Computed values

When TaVSe4 (P2/m, monoclinic) is calculated with rev-vdW-DF2, the DOS within ~0.2 eV of E_F is 0.500 states/eV per atom, the spin polarisation near the Fermi level is 16.63 % and the largest atomic spin magnetic moment is 1.110 Bohr magnetons.
We ran optB88-vdW on Ti2TaRu3 (Cmmm) and found that its DOS within ~0.2 eV of E_F is 0.714 states/eV per atom.
When Pd3InSn2 (P6/mmm) (on the lattice of Ni3InSn2) is calculated with r2SCAN-L, the DOS within ~0.2 eV of E_F is 0.229 states/eV per atom.
We ran SCAN on NbPt6Zn (P4/mmm, tetragonal) and found that its DOS within ~0.2 eV of E_F is 0.493 states/eV per atom.
When ZrIrNiSn (R3m, rhombohedral) (uniaxially strained by -1.2% along [11-20]) is calculated with vdW-DF-cx, the DOS within ~0.2 eV of E_F is 0.679 states/eV per atom and the mean Fermi speed is 3.463 10⁵ m/s.
We ran LDA on CdSn2Te3 (I4/mmm) and found that its DOS within ~0.2 eV of E_F is 0.191 states/eV per atom.
We ran r2SCAN on Mg2Ni2Al (Immm, orthorhombic) and found that its DOS within ~0.2 eV of E_F is 0.421 states/eV per atom.
When Ca2WO4 (I4/mmm, tetragonal) is calculated with HSE06, the DOS within ~0.2 eV of E_F is 0.190 states/eV per atom.
When Sc4AuCu2Zn (R-3m, rhombohedral) is calculated with LDA, the DOS within ~0.2 eV of E_F is 0.774 states/eV per atom.
We ran r2SCAN on TaRhCoZn (F-43m, cubic) (+2.4% (110) biaxial strain) and found that its DOS within ~0.2 eV of E_F is 0.410 states/eV per atom, its mean Fermi speed is 3.020 10⁵ m/s, its spin polarisation near the Fermi level is 84.31 % and its largest atomic spin magnetic moment is 1.316 Bohr magnetons.
We ran SCAN+rVV10 on RuRhCo2Al4 (I4/mmm) (+0.75% biaxial strain in the (001) plane) (remark: doubtful: the average over energy may be far from the value at the Fermi level itself, and can even change the other way) and found that its DOS within ~0.2 eV of E_F is 0.240 states/eV per atom.
We ran LDA on VCo5Al2 (R-3m, rhombohedral) (remark: doubtful: the run may have ended in a false, metastable or unconverged electronic or spin state) and found that its DOS within ~0.2 eV of E_F is 2.031 states/eV per atom and its largest atomic spin magnetic moment is 0.011 Bohr magnetons.
We ran OFR2 on In3Ag2Co2Sb3 (P3m1, trigonal) (at 8 GPa) and found that its DOS within ~0.2 eV of E_F is 0.464 states/eV per atom.
We ran HSE12s on AuGeSb (F-43m, cubic) (uniaxially strained by +3% along [110]) and found that its DOS within ~0.2 eV of E_F is 0.204 states/eV per atom and its mean Fermi speed is 8.471 10⁵ m/s.
When MoAs2 (Cmc21) (-1% biaxial strain in the (001) plane) is calculated with SCAN, the DOS within ~0.2 eV of E_F is 0.158 states/eV per atom.
When WNiP (P-62m, hexagonal) (uniaxially strained by -2.4% along [0001]) is calculated with r2SCAN, the DOS within ~0.2 eV of E_F is 0.668 states/eV per atom, the strain-induced change in total energy is 4.557 meV per atom and the stress along the uniaxial loading direction (positive for tension) is -4.668 GPa.
When Fe5Al3 (Im-3m, cubic) (+1% (001) biaxial strain) is calculated with LDA, the DOS within ~0.2 eV of E_F is 0.940 states/eV per atom, the spin polarisation near the Fermi level is -40.15 %, the largest atomic spin magnetic moment is 2.077 Bohr magnetons, the magnetocrystalline anisotropy energy (MAE, easy axis positive) is 0.008 meV per atom, the magnetocrystalline anisotropy energy density (positive for an easy axis) is 0.116 MJ/m³ and the orbital magnetic moment of the most magnetic element is 0.030 Bohr magnetons.
We ran TASK on Mn2AlB2 MAB phase (Cmmm) (-1.2% biaxial strain in the (001) plane) and found that its DOS within ~0.2 eV of E_F is 0.532 states/eV per atom, its spin polarisation near the Fermi level is -47.31 % and its largest atomic spin magnetic moment is 2.548 Bohr magnetons. In the lab, unstrained Mn2AlB2 (Cmmm) shows an ordered moment of 0.71 μB (for Mn, 1.6 K, neutron powder diffraction).
We ran HSE03 on TaS2 (R-3m) and found that its DOS within ~0.2 eV of E_F is 0.436 states/eV per atom and its mean Fermi speed is 5.977 10⁵ m/s.
We ran PBEsol on Ir2Co5 (R-3m, rhombohedral) ((0001)-plane biaxial strain: +2.25%, cell clamped out of plane) and found that its DOS within ~0.2 eV of E_F is 1.374 states/eV per atom, its spin polarisation near the Fermi level is -32.45 %, its largest atomic spin magnetic moment is 1.761 Bohr magnetons and its mean biaxial stress (tension positive) is 13.37 GPa.
When Mo2Ag2NiAl3 (P4mm, tetragonal) is calculated with r2SCAN, the DOS within ~0.2 eV of E_F is 0.436 states/eV per atom, the spin polarisation near the Fermi level is -0.39 %, the arithmetic mean of the Voigt and Reuss shear moduli is 65.91 GPa, the aggregate Young's modulus Y (VRH) is 172.8 GPa, the stiffness matrix element C11 is 217.4 GPa and the stiffness matrix element C12 is 163.6 GPa.
We ran r2SCAN on Ni2AgAl5 (Imm2, orthorhombic) and found that its DOS within ~0.2 eV of E_F is 0.393 states/eV per atom.
We ran HSE06 on Mg2TiVIr2Zn2 (P-4m2, tetragonal) and found that its DOS within ~0.2 eV of E_F is 0.488 states/eV per atom, its arithmetic mean of the Voigt and Reuss shear moduli is 41.20 GPa, its aggregate Young's modulus Y (VRH) is 113.6 GPa, its stiffness matrix element C11 is 211.3 GPa, its stiffness matrix element C12 is 120.8 GPa and its stiffness matrix element C13 is 136.0 GPa.
We ran WC on Hf3Sn (Pm-3n) (on the lattice of Nb3Sn) and found that its DOS within ~0.2 eV of E_F is 1.079 states/eV per atom.
We ran r2SCAN+rVV10 on Pt2VS6 (C2/m, monoclinic) and found that its DOS within ~0.2 eV of E_F is 0.471 states/eV per atom, its spin polarisation near the Fermi level is 86.34 % and its largest atomic spin magnetic moment is 1.282 Bohr magnetons.
When Cu8FeCo (Cmmm, orthorhombic) is calculated with r2SCAN, the DOS within ~0.2 eV of E_F is 0.411 states/eV per atom, the spin polarisation near the Fermi level is -33.43 % and the largest atomic spin magnetic moment is 3.036 Bohr magnetons.
When Mn5In2Al (I4/mmm) is calculated with v2-sregTM, the DOS within ~0.2 eV of E_F is 0.572 states/eV per atom, the spin polarisation near the Fermi level is -25.33 % and the largest atomic spin magnetic moment is 2.496 Bohr magnetons.
We ran BEEF-vdW on TiNbMo5 (Fmm2, orthorhombic) and found that its DOS within ~0.2 eV of E_F is 0.825 states/eV per atom.
We ran HSE06 on SrMg2Hg2 (I4/mmm, tetragonal) (+0.8% (100) biaxial strain) and found that its DOS within ~0.2 eV of E_F is 0.495 states/eV per atom.
We ran r2SCAN on TiTaPt2AlCu3 (Pmm2, orthorhombic) and found that its DOS within ~0.2 eV of E_F is 0.585 states/eV per atom.
We ran PBEsol on MoAu2 (Immm) (on the lattice of MoPd2) and found that its DOS within ~0.2 eV of E_F is 1.040 states/eV per atom and its mean Fermi speed is 3.354 10⁵ m/s.
We ran r2SCAN on Ti6NiS2 (P-62m) and found that its DOS within ~0.2 eV of E_F is 0.496 states/eV per atom.